LDA predicts that TcCs2F6 (space group P-3m1) (+2.25% shear, axes [1-100] and [0001]) (remark: doubtful: the average over energy may be far from the value at the Fermi level itself, and can even change the other way) has an electronic DOS in a window of about ±0.2 eV centered on the Fermi energy of 1.813 states/eV per atom. PET-OMat-S (machine-learned potential) gives Al2Ni5Mg (space group I4/mmm) a cell volume per atom of 12.0 Å³/atom. HSE06 predicts that Cd2Ca3Ge4 (space group C2/m) has an electronic DOS in a window of about ±0.2 eV centered on the Fermi energy of 0.137 states/eV per atom. PBEsol+DMFT gives Ni5Co (space group P-62m) a largest paramagnetic-state d-shell local moment at long times of 1.270 μ_B, a largest instantaneous d-shell moment m_inst of 1.754 μ_B and a m*/m_band of 2.462. MACE-MPA-0 (machine-learned potential) predicts that TiMgP2O8 (space group C2/m) (remark: without LO-TO splitting) has an ω_max(Γ) of 1149 cm-1. HSE06 gives Ga2Sc2YN5 (space group I4/mmm) a theoretical E_gap of 1.27 eV. HSE06 predicts that BiAlS2 (space group P2/c) has a theoretical E_gap of 0.00 eV. HSE06 gives GaSc4YN6 (space group P3m1) (with the lattice vectors of YSc4InN6) a theoretical direct gap E_g,dir of 2.229 eV, a Hill shear modulus of 93.09 GPa, a Hill-averaged Young's modulus of 236.7 GPa, a c11 of 350.1 GPa, a c12 of 107.9 GPa and a c13 of 60.10 GPa. PET-OMat-S (machine-learned potential) predicts that FeSbO4 (space group I41md) (remark: without LO-TO splitting) has an ω_max(Γ) of 728 cm-1. MACE-MPA-0 (machine-learned potential) predicts that Cd3GeO (space group Pm-3m) has a Hill shear modulus of 4.15 GPa, a Hill-averaged Young's modulus of 12.26 GPa, a c11 of 113.3 GPa, a c12 of 83.15 GPa, a c44 of 1.03 GPa and a Hill-averaged Poisson ratio of 0.478. HSE06 gives HgMn5Se3Te3 (space group P3m1) (remark: doubtful: it includes the strain energy of another functional's geometry) a heat of formation of -0.73 eV atom⁻¹. PBEsol gives NbIr3 (space group P63/mmc) a cell volume per atom of 14.6 Å³/atom. In experiments on NbIr3 (Pm-3m), the volume is 14.75 Å³/atom (diffraction).